Simulation summary

compound & symmetry & case & functional & remark & result & experiment \\
\hline
tetragonal SrHfO₃ & - & - & HSE & - & theoretical bandgap energy 5.71 eV & SrHfO3 (cubic perovskite, Pm-3m): band gap = 6.1 eV \\
NiCrO4 & Cmcm & -0.5% uniaxial strain along [100] & CHGNet 0.3.0 (machine-learned potential) & - & volume 12.1 Å^3/atom & unstrained NiCrO4 (Cmcm): volume = 11.51 Å³/atom (diffraction) \\
Ba₃SrNi₂O₆ & Cc, no. 9 & - & PBE+U & - & net magnetization 0.00 μB per atom & - \\
TiTaNbCo₉ & P4mm, no. 99 & -1.5% biaxial strain in the (110) plane & GGA-PBEsol & - & volume 11.1 Å^3/atom & - \\
ZnSnO2 & P4mm & - & HSE06@PBE & - & theoretical lowest direct bandgap 2.426 eV & - \\
CuO & P4₂/mmc, no. 131 & +2% uniaxial strain along [100] & GGA-PBE & - & lattice constant c 5.132 Å; crystallographic density D_x 5.814 g/cm^3; mean nearest-neighbour (NN) spacing 1.960 Å; shortest bond length from O to its first coordination sphere 1.955 Å; longest center-to-vertex distance in the O coordination polyhedron 1.974 Å; average transverse strain -0.486 % & unstrained CuO (C2/c): density = 6.4 g/cm³ (293 to 298 K) \\
Zr₆TiGeO₁₆ & C2, no. 5 & -2.4% biaxial strain in the (001) plane & r²SCAN & - & volume 10.9 Å^3/atom & - \\
ScCu₂GaO₄ & P3̄m1, no. 164 & at 3 GPa & GGA-PBE & - & electron effective mass m* 0.47 m0 & - \\
CdZn3O4 & - & sheet & HSE06@PBE & - & theoretical bandgap energy 2.61 eV & - \\
Sc₃CoC₄ & Immm, no. 71 & -3% uniaxial strain along [100] & r²SCAN & - & longest center-to-vertex distance in the Sc coordination polyhedron 2.371 Å; average transverse strain 0.760 % & - \\
TiTaAg2 & P4/mmm & - & GGA-PBE & - & c-axis Drude plasma frequency 4.072 eV; ρ × λ (directional average) 7.940 10⁻¹⁶ Ω m²; in-plane ρ_0 × λ (⊥ c) 6.301 10⁻¹⁶ Ω m²; ρ_0 × λ (∥ c) 16.55 10⁻¹⁶ Ω m² & - \\
Li2CdPb & Fm-3m & - & revPBE & - & volume 21.2 Å^3/atom & volume = 18.71 Å³/atom (diffraction) \\
Li2SnF6 & P-31m & - & r²SCAN & - & volume 10.6 Å^3/atom & - \\
brucite-type MnH₂O₂ & - & - & LDA & not the ground state & net magnetization 1.00 μB per atom & - \\
Hf4PtSi3 & Pm & - & MACE-MPA-0 (machine-learned potential) & - & lowest optical phonon frequency at Γ (imaginary shown as negative) 78.54 cm-1 & - \\
TiBiFe₂O₆ & R3, no. 146 & +1% biaxial strain in the (0001) plane & GGA-PBEsol & - & ε_zz (z normal to the (0001) plane) -1.252 % & - \\